Simulation summary

vdW-DF-C09 run on B1 indium phosphide finished: volume = 20.9 Å³ per atom [lab value: InP (F-43m): volume 25.41 Å³/atom (diffraction)]
HSE run on Ta3TiW2C3 in P3m1 finished: volume = 13.1 Å³ per atom
GGA-PBEsol run on SrIr2P2 in P3221 finished: volume = 18.3 Å³ per atom
GGA-PBEsol run on alpha-gallium oxide, +1.5% uniaxial strain parallel to [1-100] finished: volume = 9.8 Å³ per atom [lab value: unstrained Ga2O3 (C2/m): volume 10.44 Å³/atom (273 K, diffraction)]
SevenNet-0 (machine-learned potential) run on distrontium germanide in Fm-3m finished: volume = 37.5 Å³ per atom [lab value: Sr2Ge (Pnma): volume 33.67 Å³/atom (diffraction)]
HSE run on Pb3SeTe2 in Immm finished: volume = 32.8 Å³ per atom
r²SCAN run on ScSe2 in C2/m finished: volume = 21.6 Å³ per atom
r²SCAN+SOC run on W3Mo in Fm-3m finished: volume = 15.8 Å³ per atom
rSCAN run on Mo3Pd in Pm-3n finished: volume = 15.4 Å³ per atom
GGA-PBEsol run on WP in P-6m2 finished: volume = 14.3 Å³ per atom [lab value: WP (Pnma): volume 14.39 Å³/atom (diffraction)]
r²SCAN+rVV10 run on AlBN2 in Cm, biaxially strained by -1.5% in the (001) plane finished: volume = 8.7 Å³ per atom
r²SCAN run on Cu2MgTiS2Se2 in Fmm2 finished: volume = 21.1 Å³ per atom
rVV10 run on GaSb3SeTe5 in Pm finished: volume = 32.1 Å³ per atom
r²SCAN run on Ga3AlP4 in I-42m finished: volume = 20.3 Å³ per atom
sX-LDA run on InGaSb2 in P3m1 finished: volume = 30.8 Å³ per atom
HSE06+D3(BJ) run on InSbS4 in P2/m finished: volume = 21.7 Å³ per atom